Calculated properties

With DFT (r2SCAN), we obtain for ordered Sc0.125In0.875N (C2/m) an a of 21.48 Å, a unit-cell parameter b of 3.283 Å and a lattice constant c of 5.678 Å.
With HSE06+D3(BJ), we obtain for WMoSe2Te2 (P-3m1) a calculated widest DOS gap near the Fermi level EF of 0.980 eV and a calculated E_LUMO − E_HOMO of 0.980 eV.
With vdW-DF3-opt2, we obtain for Cu1 Sr2 (C2/m) a N(E) within ~0.2 eV of EF of 0.760 states/eV per atom.
Calculations on Al(11-20) (R-3m) (11.4 Å film) with DFT (r2SCAN) yield a WF of 4.2 eV. Experimentally, Al (Fm-3m) has a work function of 4.08 eV (approximate, electrode metal).
With LAK, we obtain for Nb2 Sn3 Zr3 (P63/mcm) a N(E) within ~0.4 eV of EF of 0.602 states/eV per atom.
With HISS, we obtain for a sheet of Ga2SnI6 (R3) (2 layers) a calculated band gap of 3.1 eV.
Calculations on Al9 Ni1 Pt5 (R3) with DFT (PBEsol) yield a formation enthalpy of -0.9 eV per atom.
With r²SCAN+D3(BJ)-ATM, we obtain for Zr5Te6 (P-3m1) a N(E) within ~0.4 eV of EF of 0.547 states/eV per atom.
Calculations on a neutral vacancy on the germanium sublattice (VGe) in Ge1 Nb2 (I4/mcm) (24-atom cell) with DFT (PBEsol) yield a N(E) within ~0.4 eV of EF of 0.777 states/eV per atom.
With hybrid DFT (HSE06), we obtain for a neutral N vacancy (next to 1 Nb and 5 Zr) in Zr5NbCN5 (P4/mmm) (48-atom cell, from the pure elements) (remark: doubtful: it includes the strain energy of another functional's geometry) a formation enthalpy of 3.1 eV.
Calculations on a sheet of H3OBr with DFT (r2SCAN) (remark: doubtful) yield an ionisation energy of 8.0 eV.
With DFT (r2SCAN), we obtain for a neutral H interstitial in Ca6YSe8 (Fm-3m) (30-atom cell) a largest host-atom relaxation distance of 0.213 Å.
Calculations on silver-site rhodium (RhAg) in chalcopyrite AgInS2 (1 in 8) with r²SCAN+D3(BJ) yield a cell spin magnetic moment of 2.071 μB and a largest single-site spin moment (m_max) of 1.325 μB.
With PET-OMat-S (machine-learned potential), we obtain for Pd1 Pt5 Zn4 (P4/mmm) a compression modulus of 176 GPa.
Calculations on the (100) surface of WAlO4 (Cmmm) (12.7 Å film) with r²SCAN+SOC yield a surface formation energy of 2.3 J/m2.
Calculations on ZrSnTe4 (P2/m) with HISS yield a calculated band gap of 0.0 eV.
Calculations on La1 O3 Sc1(11-20) (P-6m2) (11.9 Å film) with HISS yield an ionisation energy of 6.3 eV.
Calculations on Bi1 O6 Pb2 Sc1(010) (P21/c) (8.8 Å film) with hybrid DFT (HSE06) yield a mean distance to the closest neighbouring atom of 2.095 Å, a film thickness (nucleus to nucleus) of 8.729 Å and a smallest interatomic separation of 1.957 Å.
With B3LYP, we obtain for Ru substituting for Nb (site 1 of 2) in BiNbO4 (P-1) (1 in 4) a calculated widest DOS gap near the Fermi level EF of 2.311 eV, a calculated E_LUMO − E_HOMO of 2.311 eV, a cell spin magnetic moment of 3 μB and a largest single-site spin moment (m_max) of 1.581 μB. Measurements on BiNbO4 (P-1) find an optical gap of 3.36 eV (at an unstated temperature, by diffuse reflectance, on a polycrystal).
Calculations on B2 Gd1 Ru2 (Fddd) with hybrid DFT (HSE06) yield a calculated band gap of 0.0 eV.
With r²SCAN+D3(BJ)-ATM, we obtain for a neutral vacancy on the palladium sublattice (VPd) in Ca2 Pd6 Sn1 (P-3) (27-atom cell) a N(E) within ~0.4 eV of EF of 0.364 states/eV per atom.
With PET-MAD-S 1.6 (machine-learned potential), we obtain for a neutral vacancy on the selenium sublattice (VSe) (site 1 of 5) in Mg1 S1 Se5 Zn5 (Cm) (36-atom cell, from the pure elements) a formation enthalpy of 4.0 eV.
Calculations on As2 Ca1 Y2 (P4/mbm) with DFT (r2SCAN) yield a formation enthalpy of -1.4 eV per atom.
With optB88-vdW, we obtain for Fe4 Hf5 Ta1 (P4/mmm) a N(E) within ~0.2 eV of EF of 0.579 states/eV per atom.
Calculations on a neutral Ba vacancy (3-fold site) in Ba3Sc2Bi4 (C2/m) (27-atom cell) with hybrid DFT (HSE06) (remark: doubtful: the run may have ended in a false, metastable or unconverged electronic or spin state) yield a calculated widest DOS gap near the Fermi level EF of 0.472 eV and a calculated E_LUMO − E_HOMO of 0.000 eV.
Calculations on selenium-site phosphorus (PSe) (site 1 of 6) in ordered CdSe0.75Te0.25 (P3m1) (1 in 18) with DFT (PBEsol) yield a calculated E_LUMO − E_HOMO of 0.000 eV.
With PET-OMat-S (machine-learned potential), we obtain for Ag1 O4 V1 Zn1 (I-4) a C44 of 20.01 GPa, a Poisson's ratio (Hill) of 0.371, a vL (polycrystal) of 4.238 km s⁻¹, a transverse sound velocity vt of the polycrystalline aggregate of 1.921 km s⁻¹ and a Debye temperature from elastic wave velocities of 255.8 K.
With HSEsol, we obtain for Ge3 N4 O3 Y2(100) (P-421m) (11.7 Å film) a calculated band gap of 3.3 eV.
With HISS+SOC, we obtain for nitrogen-site phosphorus (PN) in Ba1 La1 N1 O1 (Pmc21) (6.25% P) (remark: doubtful: the step to a band edge, which was taken from another method's bands, may not hold here) a calculated widest DOS gap near the Fermi level EF of 2.368 eV and a calculated E_LUMO − E_HOMO of 2.368 eV.
Calculations on Co4 Ga3 Hf2 (C2/m) with DFT (r2SCAN) yield a smallest interatomic separation of 2.391 Å.
Calculations on ordered LiGaSe0.5S1.5 (C2) with DFT (r2SCAN) yield a formation enthalpy of -1.2 eV per atom.
With DFT (PBEsol), we obtain for Cu3 Pt1 Ru1 Ta1 (R3m) (remark: doubtful: the cell and its end members may not have kept one structure) a ΔE_mix vs. F-43m TaRuCu4 and F-43m TaRuPt4 of -47.4 meV/atom.